Calculated properties

When Cd substituting for Zn (site 1 of 3) in Sr2Pt3Zn4In [C222] (1 in 12) is calculated with BEEF-vdW, the energy of substitution is 0.4 eV.
When NdCuSi [P6₃/mmc] is calculated with MACE-MPA-0 (machine-learned potential), the average volume per atom is 20 Å^3/atom. Experimentally, it has a volume of 20.01 Å³/atom (diffraction).
We ran DFT-r2SCAN on a (112̄0)-oriented surface of SrLa₂P [R3m] (film 4.1 angstroms in thickness) and found that its N(E) within ~0.2 eV of EF is 1.568 states/eV per atom.
We ran DFT-PBEsol on Ga substituting for Cu (Ga_Cu) (site 1 of 2) in gamma′-Cu₃Al (on 1 of 24 sublattice sites) and found that its energy of substitution is 0.0 eV.